DFT results

PBEsol gives MnSe (Cmcm) a mean atomic volume of 18.1 Å³/atom. Measurements on MnSe (P63mc) find a volume of 24.70 Å³/atom (diffraction).

SevenNet-l3i5 (machine-learned potential) gives orthorhombic AgInO (Cmme, #67) (remark: doubtful: it relaxed to a cell whose proportions differ from the given one's by over 8%) a mean atomic volume of 19.8 Å³/atom.

PBEsol predicts that monoclinic Al2GaScN4 (Pm, #6) has a mean atomic volume of 11.6 Å³/atom.

PBEsol predicts that rhombohedral AlNiAg (R3m, #160) has a mean atomic volume of 13.9 Å³/atom.

PBEsol predicts that monoclinic Ni2GeSi (P21/m, #11) (ε_[100] = +1.2%, uniaxial) has a mean atomic volume of 12.5 Å³/atom.

PET-OMat-S (machine-learned potential) gives β-WB a mean atomic volume of 10.5 Å³/atom. Experiment gives WB (I41/amd) a volume of 10.27 Å³/atom (diffraction).

MACE-MPA-0 (machine-learned potential) predicts that Ni4Zn (R-3m) (-2.4% uniaxial strain along [0001]) has a mean atomic volume of 11.2 Å³/atom.

LDA gives tetragonal NiSi (P4/mmm, #123) a mean atomic volume of 10.7 Å³/atom. Experiment gives NiSi (Pnma) a volume of 12.09 Å³/atom (diffraction).